First-principles data

α-germanium(II) selenide by r²SCAN+rVV10 → bulk modulus 37 GPa; vs measured: bulk modulus = 37.9 GPa
Ta3NbTe8 (P-3m1) by r²SCAN+D4 → bulk modulus 31 GPa
Sc<sub>4</sub>Zr<sub>5</sub> (P6/mmm) by r2SCAN → bulk modulus 78 GPa
rhodium ditelluride (Pnma) by r2SCAN → bulk modulus 71 GPa
monoclinic yttrium orthoniobate by r²SCAN+rVV10 → bulk modulus 157 GPa
BiRuF<sub>6</sub> (R-3) by r2SCAN → bulk modulus 22 GPa
Mg<sub>3</sub>BeS<sub>4</sub> (Pmn2<sub>1</sub>) by r2SCAN → bulk modulus 67 GPa
zirconium(IV) oxide (Pbca) by r2SCAN → bulk modulus 181 GPa; vs measured: bulk modulus = 220 GPa (high-pressure orthorhombic-I, powder, isothermal, zero-pressure value from 10-25 GPa data, derivative assumed 5, static compression)
TmCuO<sub>2</sub> (R-3m) by r²SCAN+U → bulk modulus 136 GPa
Cd3Sn (Pm-3m) by r²SCAN+rVV10 → bulk modulus 57 GPa
WO3 (P63/mcm) by r2SCAN → bulk modulus 144 GPa; vs measured: WO3 (P21/c): bulk modulus = 27 GPa
BaPd2CdSn (P4/nmm) by r2SCAN → bulk modulus 64 GPa
NaSi<sub>3</sub>As<sub>3</sub> (Pbam) by r²SCAN+rVV10 → bulk modulus 35 GPa
Hf6N5 (C2/m) by r2SCAN → bulk modulus 250 GPa
V<sub>2</sub>SiTe<sub>4</sub> (P-1) by r²SCAN+rVV10 → bulk modulus 36 GPa
PaOs<sub>3</sub>B (Pm-3m) by r2SCAN → bulk modulus 287 GPa
BiScTeO<sub>6</sub> (P2<sub>1</sub>2<sub>1</sub>2<sub>1</sub>) by PBEsol → bulk modulus 127 GPa
CaPdSi<sub>3</sub> (I4mm) by r2SCAN → bulk modulus 99 GPa
La<sub>2</sub>GeTe (R-3m) by r²SCAN+rVV10 → bulk modulus 57 GPa
Y<sub>5</sub>V<sub>2</sub>O<sub>12</sub> (P-1) by r²SCAN+U → bulk modulus 159 GPa
Cs<sub>2</sub>SnBr<sub>2</sub>F<sub>2</sub> (Pnma) by r2SCAN → bulk modulus 11 GPa
Si<sub>2</sub>O (P6<sub>3</sub>/mmc) by r²SCAN+D4 → bulk modulus 95 GPa
TlPb<sub>6</sub>BiNiSi<sub>6</sub>O<sub>21</sub> (R3c) by r2SCAN → bulk modulus 44 GPa
SrPt<sub>2</sub>Si (R-3m) by r2SCAN → bulk modulus 93 GPa